| Crystal | Space group | Case | Functional | Remark | Cell volume per atom [Å3/atom] | observed |
|---|---|---|---|---|---|---|
| OsO<sub>4</sub> | No. 15 | P = 1.5 GPa | rev-vdW-DF2 | - | 14 | OsO4 (C2) at ambient pressure: volume = 16.43 Å³/atom (diffraction) |
| Fe<sub>3</sub>Mn<sub>2</sub>PdNi<sub>6</sub> | No. 25 | - | DFT (PBEsol) | doubtful | 11 | - |
| ordered PbCdS<sub>0.5</sub>Se<sub>1.5</sub> | No. 156 | - | PET-OMAD-S (machine-learned potential) | - | 32 | - |
| Ca<sub>2</sub>RhZnO<sub>6</sub> | No. 12 | - | DFT (PBEsol) | - | 11 | - |
| Hg<sub>5</sub>PbS<sub>3</sub>Se<sub>3</sub> | No. 156 | - | N12 | - | 29 | - |
| Sr<sub>2</sub>TiPtO<sub>6</sub> | No. 225 | - | DFT (PBEsol) | - | 12 | - |
| ordered Hg<sub>0.25</sub>Zn<sub>0.75</sub>S<sub>0.25</sub>Se<sub>0.75</sub> | No. 8 | -1.2% (001) biaxial strain | PET-OMat-S (machine-learned potential) | - | 24 | - |
| purple plague (AuAl<sub>2</sub>) | No. 225 | +2% (111) biaxial strain | DFT (PBEsol) | - | 19 | unstrained AuAl2 (Fm-3m): volume = 18.00 Å³/atom (diffraction) |
| YbFCl | No. 129 | - | DFT (r2SCAN) | doubtful: two programs disagree under PBEsol | 16 | - |
| ordered Mg<sub>0.375</sub>Hg<sub>0.125</sub>Zn<sub>0.5</sub>Se | No. 156 | -1% (0001) biaxial strain | PET-MAD-S 1.6 (machine-learned potential) | - | 25 | - |
| terbium gallium garnet (Tb<sub>3</sub>Ga<sub>5</sub>O<sub>12</sub>) | - | - | r2SCANh | - | 12 | - |
| W<sub>2</sub>MnPd<sub>9</sub> | No. 123 | - | hybrid DFT (HSE06) | - | 15 | - |
| Ba<sub>2</sub>Nb<sub>5</sub>O<sub>9</sub> | No. 123 | +3% (001) biaxial strain | PET-OMat-S (machine-learned potential) | - | 14 | unstrained Ba2Nb5O9 (P4/mmm): volume = 13.29 Å³/atom (diffraction) |
| Hg<sub>2</sub>PoTe | No. 123 | under uniaxial strain of +1% in the [110] direction | MS-B86bl | - | 29 | - |
| C<sub>8</sub>H<sub>12</sub>N<sub>4</sub> | No. 2 | under uniaxial strain of +2.4% in the [001] direction | rVV10 | - | 9 | unstrained C8H12N4 (P-1): volume = 9.86 Å³/atom (183 K, diffraction) |
| Fe<sub>7</sub>Mo<sub>6</sub> | No. 166 | - | PET-OMat-S (machine-learned potential) | - | 13 | - |